Formula & Space group & experimental value & Functional & Remark & Result \\
\hline
calcium sulfide (Ca$_{6}$S$_{5}$) & C2/m, #12 & - & HSE06 & - & clamped-ion dielectric permittivity ε(∞) 6.05; optical refractive index 2.46; birefringence 0.019; sub-bandgap reflectance 0.178; clamped-ion polarisability 40.7 Å³ per formula unit \\
C6H6CdN4O4 & P-1 & - & r2SCAN and r2SCAN+rVV10 & - & clamped-ion dielectric permittivity ε(∞) 2.96; optical refractive index 1.72; birefringence 0.345; sub-bandgap reflectance 0.070; clamped-ion polarisability 20.8 Å³ per formula unit; highest infrared-active longitudinal optical mode frequency 3675 cm⁻¹ \\
Eu(ClO$_{4}$)$_{3}$ (europium perchlorate) & P6$_{3}$/m, #176 & - & HSE06 & - & clamped-ion dielectric permittivity ε(∞) 2.56; optical refractive index 1.60; birefringence 0.057; sub-bandgap reflectance 0.053; clamped-ion polarisability 17.7 Å³ per formula unit \\
4H-tin diselenide & - & SnSe2 (CdI2 type, P-3m1): size of the birefringence = 0.38 (single crystal, at 1000 nm); SnSe2 (P-3m1): electronic permittivity = 9.4 (along c), refractive index = 2.88 (along c) & r2SCAN and r2SCAN+rVV10 & - & clamped-ion dielectric permittivity ε(∞) 9.15; vibrational part of the static dielectric constant 7.17; optical refractive index 3.03; birefringence 0.395; sub-bandgap reflectance 0.253; clamped-ion polarisability 13.8 Å³ per formula unit \\
PrP3O9 & C2221 & - & r2SCAN & - & clamped-ion dielectric permittivity ε(∞) 2.65; vibrational part of the static dielectric constant 4.08; optical refractive index 1.63; birefringence 0.054; sub-bandgap reflectance 0.057; clamped-ion polarisability 15.1 Å³ per formula unit \\
Ba2TiO4 & I4/mmm & Ba2TiO4 (P21/c): refractive index = 1.954 (at 589 nm, greatest principal value) & r2SCAN & has imaginary modes & clamped-ion dielectric permittivity ε(∞) 4.75; optical refractive index 2.18; birefringence 0.055; sub-bandgap reflectance 0.138; clamped-ion polarisability 14.2 Å³ per formula unit; highest infrared-active longitudinal optical mode frequency 624 cm⁻¹ \\
titanium niobium oxide (TiNbO$_{4}$) & P2$_{1}$/c, #14 & - & HSE06 & - & clamped-ion dielectric permittivity ε(∞) 5.93; optical refractive index 2.44; birefringence 0.322; sub-bandgap reflectance 0.175; clamped-ion polarisability 10.2 Å³ per formula unit \\
InGeSe$_{3}$ & P$\bar{3}$1m, #162 & - & r2SCAN and r2SCAN+rVV10 & - & clamped-ion dielectric permittivity ε(∞) 8.20; vibrational part of the static dielectric constant 5.56; optical refractive index 2.86; birefringence 0.617; sub-bandgap reflectance 0.233; clamped-ion polarisability 21.6 Å³ per formula unit \\